First-principles data

Crystal	Space group	Case	experiment	Method	Computed minimum direct band gap [eV]
ordered In0.5Al0.5N	R-3m, no. 166	at 12 GPa	In0.5Al0.5N (alloy, wurtzite, P63mc): optical gap = 2.56 eV (film, sputtered on sapphire, degenerate n-type 10^20-10^21 cm-3, Burstein-Moss shifted)	r²SCAN0	5.119
Bi2OS2	Ibam, no. 72	-	Bi2OS2 (P4/nmm): optical gap = 0.99 eV (from a Tauc plot that assumes a direct transition, at an unstated temperature, by diffuse reflectance, on a powder)	DFT (PBEsol)	1.518
Cd4PbTe5	R3m, no. 160	-	-	HSE06 hybrid DFT	1.612
HP1-SiS2	-	at 4 GPa	-	rVV10	2.515
ordered Cs1.5Rb0.5Te	P-4m2, no. 115	+1.5% biaxial strain in the (001) plane	-	DD-RSH-CAM+SOC	3.477
ordered CsK0.5Rb0.5AuP	Pm, no. 6	at 2 GPa	-	HSE06 hybrid DFT	1.378
MgCd2ZnSSe3	Pm	-	-	HSE06 hybrid DFT	1.904
CsLiZnSe2	I-4m2	-	-	HLE16	3.085
In2GaAsP2	I-4m2	-	-	HSE06 hybrid DFT	1.183
Si2N2O	Cmc2_1, no. 36	-	-	B3PW91	7.009
AgAlSe2	R-3m, no. 166	-	AgAlSe2 (I-42d): band gap = 2.7 eV (powder, diffuse reflectance)	HSE06 hybrid DFT	2.235
Cd2OS	P3m1, no. 156	at 0.5 GPa	-	r²SCANh	0.496